DFT results

In experiments on PtSe2 (P-3m1), the volume is 20.18 Å³/atom (diffraction). PBE+D3(BJ) gives PtSe2 (space group P63/mmc) a volume per atom of 20.2 Å³/atom.